Formula; Symmetry; Case; Theory; Theoretical band gap [eV]; measured
GaAlSb2; R3m; +1.12% shear strain between [1-100] and [11-20]; PBE0@PBE; 1.47; -
In₂SeS; No. 31; -; DFT (PBE); 1.24; -
anatase HfO₂; -; -; r2SCAN meta-GGA; 4.59; HfO2 (phase not stated): band gap = 5.6 eV (approximate, gate dielectric)
Cu₂ZnGeSe₄; No. 121; in the Cu₂ZnGeS₄ lattice; DFT (PBEsol); 0.31; unstrained Cu2ZnGeSe4 (tetragonal): band gap = 1.63 eV
MnCoNi6; P4/mmm; -1.6% biaxial strain in the (001) plane; optB88-vdW; 0.00; -
ZnMgGa₂Ge₂; No. 156; -; AM05; 0.00; -
HfTaNbN₃; No. 44; pressure: 16 GPa; r²SCAN+rVV10; 0.00; -
GaS; R3m; -; PBEsol+D3(BJ); 1.29; GaS (3-layer polytype, R3m): band gap = 2.53 eV (nanostructure, optical)